Task: estimate the HSE result for B3 MgTe.
Answer: calculated electronic band gap 3.1 eV
Measurements on it find a band gap of 3.5 eV (quoted in the Experimental column of Table 1).

Task: estimate the GGA-PBEsol result for TiW (Pm-3m).
Answer: DOS near E_F (about ±0.2 eV) 1.615 states/eV per atom and ⟨v_F⟩ 4.610 10⁵ m/s

Task: estimate the MACE-MPA-0 (machine-learned potential) result for ZnPdLa₄O₈ (C2/m).
Answer: V/N 16 Å^3/atom

Task: estimate the SevenNet-0 (machine-learned potential) result for PbGe5C2 (P3m1).
Answer: V/N 18 Å^3/atom